Crystal & Space group & System & Theory & Remark & Result & experiment \\
\hline
BiBr3 & C2/m & - & hybrid DFT (HSE06) & - & calculated energy band gap 3.49 eV & - \\
trigonal K2AgIrCl6 & P-3m1, trigonal & - & r²SCAN+rVV10 & - & net magnetization 0.00 μB/atom & - \\
Cu$_9$O$_2$(PO$_4$)$_4$(OH)$_2$ & P$\bar{1}$ & - & DFT (r2SCAN) & - & net magnetization 0.00 μB/atom & - \\
ScNbGe & I4/mmm & - & DFT (r2SCAN) & - & net magnetization 0.00 μB/atom & - \\
CsYZnTe$_2$S & Cmcm & - & DFT (r2SCAN) & - & ΔH$_f$ -1.45 eV per atom & - \\
Ca$_2$Au$_3$Al & P6$_3$/mmc & - & DFT (PBE) & - & ΔH$_f$ -0.67 eV per atom & - \\
rhombohedral Cu2PtCl6 & R-3, rhombohedral & - & hybrid DFT (HSE06) & - & calculated minimum direct energy gap 2.09 eV & - \\
kotulskite (palladium monotelluride) & P6$_3$/mmc & compare: mixture & PBEsol against the same mixture & - & PBEsol decomposition energy ΔE$_{decomp}$ (compound minus competing-phase mixture) 2 meV atom⁻¹ & - \\
CsAgBr$_2$ & Cmcm & - & DFT (r2SCAN) & - & atomic volume 34.4 Å^3/atom & volume 33.86 Å³/atom (diffraction) \\
LiZn$_2$AlS$_4$ & I$\bar{4}$2m & - & G0W0 with spin-orbit coupling & - & calculated energy band gap 4.73 eV & - \\
cubic perovskite rubidium tantalate & - & - & r²SCAN+rVV10 & - & calculated energy band gap 2.51 eV & - \\
La2Ru2Br & P-6m2 & - & r²SCAN+rVV10 & the magnetic order is undecided & maximum magnetic moment on an individual atom 0.65 μ_B; saturation magnetic polarisation J$_s$ 0.11 T; absolute value of the spin polarization at E$_F$ 4 %; magnetic energy difference ΔE = E$_{other}$ − E$_{FM}$ (lowest-energy other order) 1 meV per magnetic atom & - \\